Computed values

Pt4PbBi2Sb [Pmm2], +3% biaxial strain in the (001) plane / GGA-PBE / lattice constant a 4.496 angstrom / b 5.734 angstrom / c 7.305 angstrom / density 13.47 g/cc / avg. NN distance r$_{NN}$ 2.838 angstrom / smallest first-neighbour distance of lead 2.911 angstrom
NiPtGe [Pm, no. 6] / GGA-PBEsol / lattice constant a 6.254 angstrom / b 3.478 angstrom / c 6.381 angstrom / density 13.31 g/cc / avg. NN distance r$_{NN}$ 2.378 angstrom / lattice angle β of the conventional cell 118.3 deg
FeSrCO$_{2}$ [P4/mmm, no. 123] / GGA-PBEsol / lattice constant a 3.984 angstrom / c 3.602 angstrom / density 5.444 g/cc / avg. NN distance r$_{NN}$ 2.054 angstrom
In$_{2}$Ti$_{4}$CN [P$\bar{3}$m1, no. 164] / GGA-PBEsol / lattice constant a 3.094 angstrom / c 13.88 angstrom / density 6.454 g/cc / avg. NN distance r$_{NN}$ 2.311 angstrom
Sn$_{2}$V$_{3}$Nb$_{3}$ [R32, no. 155], (0001)-plane biaxial strain: -0.8% / LDA / lattice constant a 7.169 angstrom / c 8.663 angstrom / density 8.642 g/cc / avg. NN distance r$_{NN}$ 2.591 angstrom / smallest first-neighbour distance of niobium 2.525 angstrom / longest Nb bond length in the first coordination shell 3.149 angstrom
Cr$_{2}$Sb$_{3}$Nb$_{3}$O$_{14}$ [R$\bar{3}$m, no. 166] / PBE+U / lattice constant a 7.051 angstrom / c 18.44 angstrom
LiBaF3 [Pm-3m] / GGA-PBE / lattice constant a 4.036 angstrom / density 5.085 g/cc / avg. NN distance r$_{NN}$ 2.185 angstrom [expt.: a = 3.992 Å (cubic inverse perovskite, powder, diffraction), density = 5.237 g/cm³ (single crystal, 293 K, X-ray density)]
Al$_{5}$Ga$_{3}$Sr$_{2}$ [P2, no. 3], [001] axis strained uniaxially by -2.4% / GGA-PBEsol / lattice constant a 6.200 angstrom / b 6.277 angstrom / c 6.155 angstrom / density 4.080 g/cc / avg. NN distance r$_{NN}$ 2.723 angstrom / smallest first-neighbour distance of gallium 2.495 angstrom
ZnHgTe$_{2}$ [P$\bar{4}$m2, no. 115] / GGA-PBEsol / lattice constant a 4.431 angstrom / c 6.311 angstrom / density 6.984 g/cc / avg. NN distance r$_{NN}$ 2.682 angstrom
Al2PAs [R3m], -0.75% biaxial strain in the (0001) plane / GGA-PBE / lattice constant a 3.942 angstrom / c 19.54 angstrom / density 3.029 g/cc / avg. NN distance r$_{NN}$ 2.403 angstrom / smallest first-neighbour distance of arsenic 2.441 angstrom / longest As bond length in the first coordination shell 2.476 angstrom
Al$_{2}$YLaO$_{6}$ [Imm2, no. 44], [001] axis strained uniaxially by -1.5% / GGA-PBEsol / lattice constant a 5.295 angstrom / b 7.509 angstrom / c 5.231 angstrom / density 6.032 g/cc / avg. NN distance r$_{NN}$ 1.971 angstrom / smallest first-neighbour distance of aluminum 1.882 angstrom
AlGaAs2 [P-4m2], +0.8% biaxial strain in the (001) plane / GGA-PBEsol / lattice constant a 4.047 angstrom / c 16.84 angstrom / density 4.451 g/cc / avg. NN distance r$_{NN}$ 2.462 angstrom / smallest first-neighbour distance of gallium 2.460 angstrom / longest Ga bond length in the first coordination shell 2.464 angstrom
Ni$_{4}$CoSi$_{10}$ [R$\bar{3}$m, no. 166] / GGA-PBEsol / lattice constant a 3.795 angstrom / c 46.45 angstrom / density 4.941 g/cc / avg. NN distance r$_{NN}$ 2.305 angstrom
Gd2Ga3Ge4 [Cmce] / PBE+U / lattice constant a 6.172 angstrom / b 14.81 angstrom / c 8.083 angstrom
NiCo$_{2}$FeB$_{4}$ [Pm, no. 6], [010] axis strained uniaxially by -1% / GGA-PBEsol / lattice constant a 3.909 angstrom / b 3.017 angstrom / c 5.131 angstrom / density 7.564 g/cc / avg. NN distance r$_{NN}$ 1.944 angstrom / smallest first-neighbour distance of cobalt 2.042 angstrom
Sc$_{2}$Ge$_{2}$Te$_{5}$ [P$\bar{3}$m1, no. 164], (0001)-plane biaxial strain: +0.75% / rev-vdW-DF2 / lattice constant a 4.201 angstrom / c 16.97 angstrom / density 5.592 g/cc / avg. NN distance r$_{NN}$ 2.924 angstrom / smallest first-neighbour distance of tellurium 2.849 angstrom / longest Te bond length in the first coordination shell 3.073 angstrom